ScAsTe, (010)-cut slab, about 8 Å thick (on the ordered crystal's own axes) by PBEsol => lattice constant a 7.144 Å, lattice constant b 9.320 Å, mean distance to the nearest neighbour 2.674 Å, height between the outermost atoms 6.123 Å
Ti2CdC MAX phase by r2SCAN => lattice constant a 3.092 Å, lattice constant c 14.46 Å; vs measured: a = 3.1, c = 14.41 Å (MAX phase)
MgCuP (P6_3/mmc), substitutional In impurity at the Mg site, 1 in 24 by r2SCAN => lattice constant a 3.896 Å, lattice constant c 7.156 Å, mean distance from the doped site to its 12 nearest neighbours 2.986 Å, change in volume per atom 1.296 %
TiRu2Pt2Al3 (P4mm) by r2SCAN => lattice constant a 3.096 Å, lattice constant c 11.77 Å
LaScNi4 (F-43m), substitutional Hf impurity at the Sc site, 1 in 4 by r2SCAN => lattice constant a 7.091 Å, mean distance from the doped site to its 16 nearest neighbours 2.958 Å, change in volume per atom 0.040 %
Cd3ZnO4 (Pmn2_1), substitutional Hg impurity at the Zn site, 1 in 4 by PBEsol => lattice constant a 7.078 Å, lattice constant b 6.141 Å, lattice constant c 5.612 Å, mean distance from the doped site to its 4 nearest neighbours 2.241 Å, change in volume per atom 2.458 %
Ga3SeS2, 2D sheet by r2SCAN => lattice constant a 3.663 Å, lattice constant b 19.02 Å, height between the outermost atoms 4.703 Å
rhombohedral lanthanum cobaltite by r2SCAN => lattice constant a 5.423 Å, lattice constant c 12.97 Å; vs measured: a = 5.443, c = 13.095 Å (293 K, powder X-ray diffraction)
zinc sulfide (ZnS) (P3m1), substitutional Na impurity at the Zn site (site 2 of 8), 1 in 24 by r2SCAN => lattice constant a 3.822 Å, lattice constant c 25.07 Å, mean distance from the doped site to its 4 nearest neighbours 2.607 Å, change in volume per atom 1.233 %
Cu2HgSnTe4 (Fmm2) by PBEsol => lattice constant a 8.761 Å, lattice constant b 8.786 Å, lattice constant c 12.25 Å, density 6.738 g/cm³, mean distance to the nearest neighbour 2.616 Å, mean distance from Cu to its 4 nearest neighbours 2.552 Å; vs measured: Cu2HgSnTe4 (stannite, I-42m): density 6.76 g/cm³ (300 K, X-ray)
HfIr5Al4 (P4/mmm), substitutional Ru impurity at the Ir site (13-fold site), 1 in 20 by r2SCAN => lattice constant a 2.982 Å, lattice constant c 15.91 Å, mean distance from the doped site to its 13 nearest neighbours 2.808 Å, change in volume per atom -0.001 %
Pd3Ag2Al (C2/m), substitutional Pb impurity at the Al site, 1 in 6 by r2SCAN => lattice constant a 4.232 Å, lattice constant b 12.69 Å, lattice constant c 7.025 Å, mean distance from the doped site to its 12 nearest neighbours 2.851 Å, change in volume per atom 2.011 %
Ti6Al7 (R-3m), substitutional Ga impurity at the Al site (6-fold site), 1 in 28 by r2SCAN => lattice constant a 5.133 Å, lattice constant c 27.37 Å, mean distance from the doped site to its 6 nearest neighbours 2.606 Å, change in volume per atom -0.132 %
Nb2W2S7Te (P3m1), Sb substituting for Nb (3-fold site), 16.7% Sb by r²SCAN+D3(BJ) => lattice constant a 3.252 Å, lattice constant c 25.69 Å, mean distance from the doped site to its 3 nearest neighbours 2.467 Å, change in volume per atom 0.805 %
LaCu3Ge2 (P63/mmc), Si substituting for Ge, 1 in 12 by r2SCAN => lattice constant a 4.104 Å, lattice constant c 14.14 Å, mean distance from the doped site to its 10 nearest neighbours 2.721 Å, change in volume per atom -0.405 %
Fe13Ge3 (Pm-3m), substitutional Pt impurity at the Fe site (site 1 of 4), 1 in 26 by PBEsol => lattice constant a 5.658 Å, mean distance from the doped site to its 8 nearest neighbours 2.528 Å, change in volume per atom 1.713 %
ScAgSn2Se4 (P2/m), substitutional Mn impurity at the Ag site, 1 in 4 by r2SCAN => lattice constant a 7.059 Å, lattice constant b 4.066 Å, lattice constant c 7.206 Å, mean distance from the doped site to its 6 nearest neighbours 2.749 Å, change in volume per atom -0.237 %
Rb4Sr8Bi4O19F (Fmmm) by r2SCAN => lattice constant a 8.585 Å, lattice constant b 12.68 Å, lattice constant c 23.30 Å
CoPdSi (P4/nmm) by r2SCAN => lattice constant a 3.546 Å, lattice constant c 5.980 Å
BeZnTe2 (Pmn2_1), substitutional I impurity at the Te site (next to 3 Be and 1 Zn), 1 in 16 by r2SCAN => lattice constant a 4.186 Å, lattice constant b 8.421 Å, lattice constant c 5.827 Å, mean distance from the doped site to its 4 nearest neighbours 2.761 Å, change in volume per atom 0.814 %
Sr2Au3Zn4Al (C222) by PBEsol => lattice constant a 5.976 Å, lattice constant b 6.012 Å, lattice constant c 11.33 Å
PtTe (R-3m), Se substituting for Pt, 1 in 14 by r²SCAN+rVV10 => lattice constant a 3.992 Å, lattice constant c 19.94 Å, mean distance from the doped site to its 6 nearest neighbours 2.832 Å, change in volume per atom -0.024 %
Mg4CdZnS6 (P2/m), substitutional Ag impurity at the Cd site, 1 in 4 by r2SCAN => lattice constant a 6.396 Å, lattice constant b 3.703 Å, lattice constant c 9.036 Å, mean distance from the doped site to its 6 nearest neighbours 2.651 Å, change in volume per atom -0.255 %
La3CuSiSe7 (P6_3) by r2SCAN => lattice constant a 10.77 Å, lattice constant c 6.130 Å; vs measured: a = 10.61 Å (hexagonal)